DFT-LDA predicts that TiZrSi4 (Amm2) (biaxially strained by -2.4% in the (100) plane) has a volume of 14.4 Å³/atom.
DFT (PBE) gives Zn2ScAu (Fm-3m) a lowest optical phonon at the zone centre (negative if imaginary) of 104.2 cm⁻¹.
DFT-LDA predicts that MoAsI (P-6m2) has a volume of 20.5 Å³/atom.
PBEsol+U predicts that CoCaF4 (Cmmm) has a net magnetic moment of 0.50 μB/atom.
DFT (PBEsol) predicts that SnHfZn2O6 (R3) has a mean electron effective mass of 0.29 m_e.
DFT (PBEsol) predicts that NbTa2N3 (P-62m) (under 4 GPa pressure) has a change in volume of -1.190 %.
r²SCAN+rVV10 gives Ge3S2Se2Te2 (C2/m) a density of states within about 0.2 eV of the Fermi level of 0.418 states/eV per atom.
rigid-ion Morse (force field) predicts that SnGeSiO6 (P2) has a volume of 18.0 Å³/atom.
MACE-MPA-0 (machine-learned potential) gives SnGe3Si2N8 (Pm) a lowest optical phonon at the zone centre (negative if imaginary) of 88.55 cm⁻¹.
SevenNet-l3i5 (machine-learned potential) predicts that RuPtNi2Si4 (Pm) has a volume of 13.4 Å³/atom.
DFT (PBEsol) predicts that WC-type MoP has a lattice constant a of 3.206 Å, a lattice constant c of 3.170 Å, a density of 7.470 g/cm³ and a mean distance to the nearest neighbour of 2.437 Å. Experimentally, it has a = 3.226 Å (WC-type hexagonal, single crystal, 300 K, single-crystal X-ray diffraction) and a density of 7.34 g/cm³.
DFT (r2SCAN) predicts that ScYBN3 (C2/m) has a formation energy of -1.44 eV/atom.
r²SCAN+D3(BJ) gives AgNaO (F-43m) a calculated band gap of 0.00 eV.
PBE+D3(BJ) predicts that WReS3Se (P3m1) has a formation energy of -0.55 eV/atom.
DFT (PBEsol) gives FeMnCr4B4 (P4/m) (uniaxial strain ∥ [001]: -0.75%) a mean transverse strain of 0.213 %.
DFT (PBE) gives Fe2CuScS4 (P4/mmm) a density of 4.480 g/cm³, a mean distance to the nearest neighbour of 2.374 Å, a lattice constant a of 4.381 Å, a lattice constant c of 6.729 Å and a mean distance from the Fe site to its 5 nearest neighbours of 2.257 Å.